First-principles data

Rh$_3$Te$_4$ (space group C2/m) by LAK -> calculated E$_{gap}$ 0.00 eV; vs measured: band gap = 0 eV (Cr3S4 type, metallic, no gap)
wurtzite gallium arsenide, (10$\bar{1}$0) slab, 14.1 Å film by HSE06@PBE -> calculated E$_{gap}$ 1.24 eV; vs measured: bulk GaAs (cubic, F-43m): band gap = 1.35 eV
zinc selenide, (110) slab, 12.2 Å film by HSE06@PBE -> calculated E$_{gap}$ 2.55 eV; vs measured: bulk ZnSe (F-43m): band gap = 2.67 eV (300 K, direct)
CoNiGe$_2$Si$_2$ (space group R3m) by r²SCAN -> calculated E$_{gap}$ 0.00 eV
Cs$_3$BrI$_2$ (space group P4/mmm), (110) slab, 9.4 Å film by HSE06@PBE -> calculated E$_{gap}$ 4.49 eV
tetragonal zirconia by GGA-PBEsol -> calculated E$_{gap}$ 3.98 eV; vs measured: band gap = 5.8 eV (tetragonal)
Al$_6$SbAs$_5$ (space group P31m), (10$\bar{1}$0) slab, 6.1 Å film by GGA-PBE -> calculated E$_{gap}$ 0.77 eV
HZO (space group Pc) by HSE03 -> calculated E$_{gap}$ 5.11 eV
In$_2$TeSe (space group R3m), two-dimensional structure, 2 layers by HSE06@PBE -> calculated E$_{gap}$ 1.29 eV
Sn$_3$Ge$_5$Si$_4$C$_4$ (space group Cm) by LAK -> calculated E$_{gap}$ 0.00 eV
HfZrW$_2$O$_{10}$ (space group P1) by HSE06@PBE -> calculated E$_{gap}$ 3.88 eV
NbPS (space group Immm), (001) slab, 12.0 Å film by optB88-vdW -> calculated E$_{gap}$ 0.00 eV; vs measured: bulk NbPS (Immm): band gap = 0 eV (a metal, no gap)
CdI2-type H$_2$ZnO$_2$, two-dimensional structure, 3 layers by HSE06@PBE -> calculated E$_{gap}$ 4.22 eV
Ba$_3$SrS$_4$ (space group Pm$\bar{3}$m) by GGA-PBE -> calculated E$_{gap}$ 2.24 eV
InSb, (110) film, about 14 Å thick by DFT-LDA -> calculated E$_{gap}$ 0.50 eV
boron nitride (space group P$\bar{6}$m2), two-dimensional structure, 2 layers by HSE -> calculated E$_{gap}$ 5.71 eV; vs measured: BN (P-6m2): optical gap = 5.83 eV (film, 1 layer, UV-vis absorption)
MgCd$_2$O$_3$ (space group Cm) by GGA-PBE -> calculated E$_{gap}$ 0.44 eV
SnSi3Ge4 (space group P-43m) by GGA-PBEsol (remark: doubtful: the gap is so narrow that the bands may be crossed or inverted) -> calculated E$_{gap}$ 0.09 eV
wurtzite MgSe (space group P63mc), (11-20) surface, 10.5 Å film by PBEsol+D3 -> calculated E$_{gap}$ 2.78 eV; vs measured: bulk MgSe (zinc blende, F-43m): band gap = 4.05 eV (300 K)
HfZrS$_2$Se$_2$ (space group C2/m) by PBE+D3(BJ) -> calculated E$_{gap}$ 0.24 eV
Ga$_2$Al$_3$As$_5$ (space group Imm2) by HSEsol -> calculated E$_{gap}$ 2.01 eV
SnGeO$_4$ (space group P2$_1$/c), (001) slab, 5.1 Å film by HSE06@PBE -> calculated E$_{gap}$ 2.56 eV
Ge$_2$Si (space group I4/mmm) by DFT-LDA -> calculated E$_{gap}$ 0.00 eV
SnSi$_2$HfO$_8$ (space group Pmmm) by PBE0@PBE -> calculated E$_{gap}$ 4.64 eV
2H-silicon carbide by HSE06@PBE -> calculated E$_{gap}$ 3.19 eV; vs measured: band gap = 3.2 eV (2H)
gallium antimonide by PBE0 -> calculated E$_{gap}$ 1.50 eV; vs measured: band gap = 0.81 eV (zincblende, 4 K)
vacancy-ordered double perovskite cesium hexachlorostannate, (111) slab, 12.4 Å film by GGA-PBE -> calculated E$_{gap}$ 2.70 eV; vs measured: bulk Cs2SnCl6 (Fm-3m): optical gap = 4.89 eV (powder, diffuse reflectance)
Cu2GeSe3 (space group Cc), (010) surface, 5.9 Å film by DFT-LDA -> calculated E$_{gap}$ 0.00 eV; vs measured: bulk Cu2GeSe3 (Cc): band gap = 0.81 eV (300 K, optical absorption edge)
bulk Janus 3R-MoSSe, two-dimensional structure, 3 layers by HSE06@PBE -> calculated E$_{gap}$ 0.68 eV; vs measured: MoSSe (Janus 1H monolayer, P3m1): optical gap = 1.75 eV (monolayer, 77 K, photoluminescence)
Au$_4$PbSiP$_4$ (space group Amm2) by LAK -> calculated E$_{gap}$ 0.00 eV
NbTaTi2O8 (space group C2/m) by LAK -> calculated E$_{gap}$ 0.00 eV
Cs2PtI6 (space group Fm-3m) by HSE -> calculated E$_{gap}$ 1.26 eV; vs measured: optical gap = 1.3 eV (powder, UV-vis-NIR with integrating sphere)